2H-LiNbS2 by r²SCAN+rVV10 -> elastic shear modulus 65 GPa, modulus of elasticity in tension 156 GPa
(001)-oriented CdF4HgO3S surface (space group P2_1) by r²SCAN+rVV10 -> ionization potential (semilocal DFT) 8.28 eV, depth of the conduction band minimum below the vacuum level in semilocal DFT 6.83 eV
PbGa7O9F7 (space group P2) by r²SCAN+rVV10 -> cell volume per atom 11.0 Å³/atom
(311)-oriented CsFPb26Se26 surface (space group Fm-3m) by DFT (r2SCAN) -> specific surface energy 0.32 J/m2
Ni2RhGe3 (space group Cmmm) by DFT (r2SCAN) -> ρ_calc 8.18 g/cc, cohesion energy 4.62 eV atom⁻¹, density of states at the Fermi level 0.622 per eV per atom
Ag2GeO6Te (space group R3) by r²SCAN+rVV10 -> cell volume per atom 12.7 Å³/atom
Ag2CdSnSeS3 (space group Cm), interstitial H by r²SCAN+rVV10, against HSE06's band edges -> formation energy of H_i⁺ at the VBM 0.46 eV
C6MnTi5 (space group C2/m) by DFT (r2SCAN) -> net spin moment 0.00 μB per atom
N2RbTa (space group Pna2_1) by hybrid DFT (HSE06) -> theoretical Eg 3.33 eV [experiment: N2RbTa (Pbca): band gap 2.5 eV (powder, diffuse reflectance)]
P2Ru2Y (space group I4/mmm), H interstitial (H_{i}) by DFT (r2SCAN) -> interstitial hydrogen binding energy -0.84 eV, effective volume of one added hydrogen atom 3.5 Å^3, ΔM_tot of the cell on adding one H atom 0.00 Bohr magnetons
(0001)-oriented B7HfHgSc3 surface (space group P-31m) by DFT (r2SCAN) -> E_vac − EF 4.30 eV
OsRu3Si2Zr2 (space group R3m) by DFT (r2SCAN) -> optical dielectric constant calculated with r2SCAN 25.79
(10-17)-oriented Nd2Ni2S surface (space group R-3m) by DFT (r2SCAN) -> E_vac − EF 3.19 eV
AlCaLi2LuMgN4 (space group P2_1/c) by PBE0 -> net spin moment 0.00 μB per atom
NiTe (nickel(II) telluride) (space group P4/nmm) by DFT-PBEsol -> theoretical Eg 0.00 eV
Cs2PdI2Cl4 (space group I4/mmm) by HSEsol -> theoretical Eg 1.76 eV